Calculated properties

formula	space group	case	theory	remark	result	observed
orthorhombic CsUAuTe$_{3}$	Cmcm, #63	-	TM	-	magnetic moment per atom 0.33 μ_B/atom	-
orthorhombic Ti$_{2}$N$_{2}$S	Cmc2$_{1}$, #36	+2% [001] uniaxial strain, lateral dimensions fixed	r2SCAN	without LO-TO splitting	highest-frequency Γ mode without LO–TO splitting 782 1/cm	-
trigonal Y$_{2}$Pt$_{3}$PdSn$_{2}$	P3m1, #156	-	r²SCAN+SOC	-	formation energy from the elements -1.03 eV per atom	-
antiperovskite Ca3SnO	Pm-3m	+0.75% biaxial strain in the (110) plane	PBE0	-	V/N 22.8 Å^3/atom	unstrained Ca3SnO (Pm-3m): volume 22.59 Å³/atom (diffraction)
BeZn4Se5	I-4	-	GLLB-SC	-	calculated smallest valence-to-conduction band gap at the same k-point 2.868 eV	-
TaW7	Cmmm	-	AM05	doubtful: it includes the strain energy of another functional's geometry	formation energy from the elements -0.04 eV per atom	-
orthorhombic AgSnTlS$_{3}$	Cmcm, #63	(001) biaxial strain, ε$_{∥}$ = +1.6%, ε$_{⊥}$ = 0	HSE06	-	calculated band gap E$_{g}$ 1.00 eV	-
trigonal CaBi$_{2}$O$_{6}$	P$\bar{3}$1m, #162	biaxially strained by -1% in the (10$\bar{1}$0) plane	mBJ	-	electron effective mass 0.56 m0	-
rhombohedral Na$_{2}$AgTlF$_{6}$	R3, #146	biaxially strained by -2% in the (11$\bar{2}$0) plane	r2SCAN	-	V/N 14.6 Å^3/atom	-
rhombohedral BaPd$_{4}$O$_{8}$	R$\bar{3}$m, #166	-	r2SCAN	-	lattice constant a 6.211 Å; cell length c 18.74 Å; ρ 5.499 g/cc; average nearest-neighbor distance 2.095 Å	-
trigonal RbLiAgF$_{6}$	P$\bar{3}$1c, #163	-	PET-MAD-S 1.6 (machine-learned potential)	-	V/N 16.6 Å^3/atom	-
tetragonal K$_{4}$WO$_{5}$	I4, #79	-	r2SCAN	-	electron effective mass 0.79 m0	-
monoclinic Sr$_{3}$CoC$_{3}$P$_{2}$N	Pm, #6	-	HSE06	-	V/N 21.0 Å^3/atom	-
hexagonal NbW$_{3}$Se$_{6}$Te$_{2}$	P$\bar{6}$m2, #187	-	HSE06+D3(BJ)	doubtful: it includes the strain energy of another functional's geometry	formation energy from the elements -0.54 eV per atom	-
hexagonal MoTaS$_{2}$Se$_{2}$	P$\bar{6}$m2, #187	(0001) biaxial strain, ε$_{∥}$ = +1.6%, ε$_{⊥}$ = 0	r²SCAN+D3(BJ)	-	calculated band gap E$_{g}$ 0.00 eV	-
A15 V$_{3}$Pd	Pm$\bar{3}$n, #223	strained +2.25% in shear between [001] and [110]	BEEF-vdW	-	DOS within ~0.2 eV of E$_{F}$ 1.639 states/eV per atom	-
tetragonal Ir$_{4}$Mg$_{3}$Si	I4/mmm, #139	using the Ir$_{4}$Zn$_{3}$Si cell parameters	PET-MAD-S 1.6 (machine-learned potential)	-	elastic stiffness c44 130.7 GPa; ν$_{VRH}$ 0.261; longitudinal sound velocity v$_{l}$ (polycrystalline) 5.337 km s⁻¹; transverse wave speed c$_{T}$ in a polycrystalline solid 3.033 km s⁻¹; Debye temperature derived from elastic moduli 424.0 K	-
orthorhombic SrCaPb	Pnma, #62	-	r2SCAN	-	lattice constant a 8.517 Å; unit cell dimension b 5.216 Å; cell length c 9.669 Å; ρ 5.179 g/cc; average nearest-neighbor distance 3.309 Å; d$_{min}$(Sr–first shell) 3.489 Å	a = 8.509, b = 5.189, c = 9.74 Å (single crystal, single-crystal X-ray diffraction, on the paper's own axes)
tetragonal Ba$_{4}$Hf$_{3}$O$_{10}$	I4/mmm, #139	uniaxially strained by -2% along [001]	HSE06	-	lattice constant a 4.175 Å; cell length c 29.43 Å; ρ 8.059 g/cc; average nearest-neighbor distance 2.222 Å; d$_{min}$(O–first shell) 2.039 Å; distance from O to its farthest first-shell neighbor 2.087 Å	-
rock-salt nickel(II) oxide	-	biaxially strained by +0.8% in the (001) plane	HSEsol	not the ground state	magnetic moment per atom 1.00 μ_B/atom	-
trigonal Hf$_{3}$TaS$_{5}$Te$_{3}$	P3m1, #156	-	rev-vdW-DF2	-	DOS within ~0.4 eV of E$_{F}$ 0.363 states/eV per atom	-
MnPt3	P4/mmm	-	PBEsol	-	magnetic moment per atom 0.00 μ_B/atom	MnPt3 (Pm-3m): saturation moment per atom 1.01 μB
tetragonal Cs$_{2}$BaCdAs$_{2}$	I4mm, #107	-	SevenNet-0 (machine-learned potential)	doubtful: it relaxed to a cell whose proportions differ from the given one's by over 8%	formation energy from the elements -0.58 eV per atom	-
tetragonal Fe$_{6}$AlSn	P4/mmm, #123	-	AM05	-	magnetic moment per atom 1.51 μ_B/atom	-